Simulation summary

Formula & Symmetry & System & Functional & V/N [A^3/atom] & observed \\
\hline
BaHgSn & P-6m2, hexagonal & - & LDA & 32.1 & BaHgSn (P63/mmc): volume 33.17 Å³/atom (diffraction) \\
AlB4Sc & P6/mmm, hexagonal & 2 + 2 superlattice & PBEsol & 9.1 & - \\
AlCaGa3 & I-4m2, tetragonal & - & PBEsol & 19.6 & - \\
AlCoIrZr & F-43m, cubic & - & mBEEF & 14.9 & - \\
InGa2N3 & I-4m2 & -1.5% uniaxial strain along [001] & GFN1-xTB (tight binding) & 14.1 & - \\
GaAl2P3 & I-4m2 & - & PET-MAD-S 1.6+D3(BJ) (machine-learned potential) & 20.1 & - \\
AlCuInLiTe4 & I-4, tetragonal & - & HSE06 & 30.1 & - \\
CuNiPtZr & Pmmm, orthorhombic & - & r2SCAN & 14.6 & - \\